First-principles data

DFT (PBEsol) gives LaPd₄Zn₂ [I4/mmm] an E_form of -0.62 eV atom⁻¹.
DFT (PBEsol) predicts that CGa₃GeN₃ [Pm] (keeping the Ga₃SiCN₃ lattice) has a static dielectric constant κ of 10.3.
HISS predicts that CuNi₂Ru [P-6m2] (-2.25% [1-100] uniaxial strain, lateral dimensions fixed) has a N(E) within ~0.2 eV of E_F of 0.566 states/eV per atom and an average Fermi velocity of 5.498 10⁵ m/s.
BLYP predicts that Al₃IrNiRu [P3m1] has a cell volume per atom of 13.7 A^3/atom.
SevenNet-l3i5 (machine-learned potential) gives IrPrPt [Imma] a cell volume per atom of 19.6 A^3/atom.
N12 gives VNi6Cd [P4/mmm] a cell volume per atom of 11.6 A^3/atom.
r2SCAN meta-GGA predicts that Al6Si5 [R-3c] (on the lattice of Al6Ge5) (remark: without LO-TO splitting) has a highest phonon wavenumber at q = 0 (without LO–TO splitting) of 398 cm⁻¹.
r²SCAN+D3(BJ) predicts that CaO₄Y₂ [Fd-3m] has a highest Γ-point phonon frequency of the simulation cell of 566.8 cm⁻¹.
GFN1-xTB (tight binding) gives PbSi₆Sn [P-42m] (remark: without LO-TO splitting) a highest phonon wavenumber at q = 0 (without LO–TO splitting) of 426 cm⁻¹.
rVV10 gives W2Mo2SSe7 [P3m1] an E_form of -0.57 eV atom⁻¹.
DFT-LDA predicts that Cu₂PbSeTe₂ [Cmc2₁] has a N(E) within ~0.4 eV of E_F of 0.649 states/eV per atom.
mBEEF gives Sn2GeSi [Pmm2] (at 2 GPa) a cell volume per atom of 26.9 A^3/atom.
DFT (PBEsol) gives TiMoAl2 [Imm2] an E_form of -0.27 eV atom⁻¹.
MS-B86bl gives Li₅Mn [Cmmm] (remark: not the ground state) a net magnetic moment μ of 0.72 μB/atom.
PBEsol+D3(BJ) predicts that BaFLaS₂ [P4/nmm] (+1% biaxial strain parallel to (100)) (remark: without LO-TO splitting) has a highest phonon wavenumber at q = 0 (without LO–TO splitting) of 374 cm⁻¹.
DFT-LDA predicts that TiCoAgCu [P4mm] (at 6 GPa) has a N(E) within ~0.2 eV of E_F of 0.870 states/eV per atom and an average Fermi velocity of 2.319 10⁵ m/s.
DFT (PBEsol) predicts that Cl₄K₂NaRb [P2/m] has a polycrystalline transverse sound velocity of 2.079 km s⁻¹ and a Θ_D (elastic) of 222.8 K.
rMS-RPBEl gives InTi [P2₁/m] a N(E) within ~0.2 eV of E_F of 1.058 states/eV per atom.
HISS gives AlCNbZr [P6₃mc] a N(E) within ~0.2 eV of E_F of 0.267 states/eV per atom.
N12 predicts that rock-salt aluminum nitride (-1% biaxial strain parallel to (111)) has an E_strained − E_unstrained of 3.952 meV per atom and a mean in-plane stress σ_∥ (positive = tensile) of -7.812 GPa.
When unstrained C (diamond, Fd-3m) is measured, the smallest direct gap is 7.3 eV. MS0 predicts that cubic diamond (carbon) (-2.4% biaxial strain parallel to (110)) has a calculated minimum direct band gap of 6.540 eV.
r2SCAN meta-GGA gives TiAl₃ (titanium trialuminide) [P-1] a cell volume per atom of 15.7 A^3/atom.
r2SCAN meta-GGA predicts that Mn₃Ni₆PdPt₂ [C2/m] has an E_form of -0.32 eV atom⁻¹.
Experiment gives Ta (P-421m) a volume of 18.34 Å³/atom (diffraction). HSE06 hybrid DFT gives omega-tantalum [P6/mmm] a cell volume per atom of 18.5 A^3/atom.